| Crystal | Symmetry | Case | Functional | Remark | Result | measured |
|---|---|---|---|---|---|---|
| PdNb₂ | I4/mcm | (001) biaxial strain, ε = -0.8% | r2SCAN | - | lowest optical phonon at the zone centre (negative if imaginary) 77.89 cm⁻¹ | - |
| Ga₂CaSe₄ | P4̄2m | - | GW (G₀W₀@r2SCAN) | - | computed smallest direct gap 2.643 eV | - |
| Bi₄As₂Se₃ | P3̄m1 | - | LDA | - | formation energy -0.16 eV per atom | - |
| BeTe | P3̄m1 | - | r2SCAN+D3(BJ) | without LO-TO splitting | highest zone-center phonon 480 cm⁻¹ | BeTe (F-43m): highest zone-centre phonon = 461 cm⁻¹ (film, Raman scattering) |